First-principles data

MgZn2S2Te (Imm2) by DD-r2SCANH => theoretical energy band gap 2.54 eV
InVO4-V, +1.5% biaxial strain in the (001) plane by BEEF-vdW => volume 11.7 Å³ per atom [lab value: unstrained InVO4 (Cmcm): volume 13.53 Å³/atom (diffraction)]
SrPd2Sn2 (C2/m) by LDA => density of states within about 0.2 eV of the Fermi energy 0.462 states/eV per atom
HgSc4As4Se (R3m), -3% uniaxial strain along [11-20] by SevenNet-l3i5 (machine-learned potential) => strain energy per atom 1.135 meV/atom, uniaxial tensile stress (negative in compression) -0.439 GPa
Ta2IrPtCu2Al2 (P-4m2) by HSE => density of states within about 0.2 eV of the Fermi energy 0.338 states/eV per atom
InAl2GaAs2Sb2 (Pm) by HSE => formation energy from the elements -0.36 eV atom⁻¹
BaCd3Sn2O8 (Pm) by GGA-PBEsol (remark: doubtful) => average ε_∞ 5.193, n_avg (long-wavelength limit, mean over directions) 2.279
MgCu2SiS2Se2 (Fmm2) by B3PW91 => theoretical energy band gap 2.75 eV
Cr3Al (Fm-3m), on the lattice of Co3Al by GGA-PBEsol => magnetic moment 0.00 μ_B/atom
Ga3Al2P2Bi3 (R3m) by GGA-PBEsol => formation energy from the elements -0.03 eV atom⁻¹
Pt3Zn (Cmmm) by GGA-PBEsol => intrinsic resistivity at 300 K 6.4 uOhm cm
Hf2RuRh (Fm-3m) by SCAN (remark: doubtful) => average v_F 4.383 10⁵ m/s
Hg2ZnTe3 (Imm2) by B1WC => theoretical energy band gap 0.48 eV
Nb3Te2 (I4/mmm) by rVV10 => second-order elastic constant C33 62.48 GPa, second-order elastic constant C44 7.96 GPa, polycrystalline Poisson's ratio ν (Hill average) 0.305
skippenite (Bi2Se2Te), at 3 GPa by r2SCAN+rVV10 => volume 28.9 Å³ per atom [lab value: Bi2Se2Te (R-3m) at ambient pressure: volume 29.43 Å³/atom (diffraction)]
YScInN3 (Imm2) by GGA-PBEsol => formation energy from the elements -1.24 eV atom⁻¹
Ca3SSe2 (P-3m1), on the lattice of Sr3SSe2 by mTASK => theoretical energy band gap 4.29 eV
Cs2ZnSnCl6 (Fm-3m) by r²SCAN => volume 29.3 Å³ per atom
AlInSbBi (Pmm2) by GGA-PBEsol => shear modulus (VRH average) 20.35 GPa, Hill-averaged Young's modulus 52.76 GPa, polycrystalline Poisson's ratio ν (Hill average) 0.297, isotropic aggregate V_P 3.454 km/s, S-wave velocity of the polycrystalline material 1.858 km/s, Θ_D (elastic) 192.0 K
MoAs2 (C2/m), +1.5% uniaxial strain along [001] by MACE-MPA-0 (machine-learned potential) => lowest zone-center optical phonon frequency (negative if imaginary) 133.4 cm-1
TaPtSe3Te (Cm), -1.2% biaxial strain in the (100) plane by vdW-DF-cx => strain energy per atom 2.855 meV/atom, average in-plane stress (σ_xx + σ_yy)/2 (tensile > 0) -1.651 GPa
LaGeAl (P-6m2) by vdW-DF3-opt1 => formation energy from the elements -0.73 eV atom⁻¹
In5N2P2As (R3m), +2.4% biaxial strain in the (0001) plane by r²SCAN => density of states within about 0.2 eV of the Fermi energy 0.069 states/eV per atom, strain energy per atom 11.02 meV/atom, average in-plane stress (σ_xx + σ_yy)/2 (tensile > 0) 3.241 GPa
Sc4Al3N7 (R3m) by r²SCAN => lowest zone-center optical phonon frequency (negative if imaginary) 100.2 cm-1, average lattice thermal conductivity at 300 K 16.25 W m⁻¹ K⁻¹, lattice contribution to the thermal conductivity normal to the c axis at 300 K 16.19 W m⁻¹ K⁻¹, κ_L,c(300 K) 16.36 W m⁻¹ K⁻¹, Tr(κ_L)/3 at 300 K with zero isotopic mass variance 16.25 W m⁻¹ K⁻¹
Ca3Zn3S5Se (P3m1) by LDA => orientationally averaged effective hole mass (harmonic average) 0.408 m0
IrNi5 (Cmmm), -2.25% biaxial strain in the (010) plane by HSE (remark: doubtful: the cell isn't fully relaxed) => theoretical energy band gap 0.00 eV
SrAg2S2 (I41/amd) by LDA => theoretical energy band gap 1.99 eV
SrCdH2O2F2 (Pm) by SevenNet-0 (machine-learned potential) => shear modulus (VRH average) 20.32 GPa, Hill-averaged Young's modulus 54.73 GPa, polycrystalline Poisson's ratio ν (Hill average) 0.346, isotropic aggregate V_P 4.545 km/s, S-wave velocity of the polycrystalline material 2.204 km/s, Θ_D (elastic) 309.7 K
Sr2GaO4 (I4/mmm) by SevenNet-0 (machine-learned potential) (remark: without LO-TO splitting) => highest optical phonon frequency at Γ 541 cm-1
MnIn2S2Se2 (P1) by r²SCAN => average electron effective mass 0.18 m0
CoSi2 (I4/mcm) by BLYP+SOC => density of states within about 0.2 eV of the Fermi energy 0.335 states/eV per atom
CaGaN (P4/mmm) by WC => density of states within about 0.2 eV of the Fermi energy 0.309 states/eV per atom, average v_F 6.752 10⁵ m/s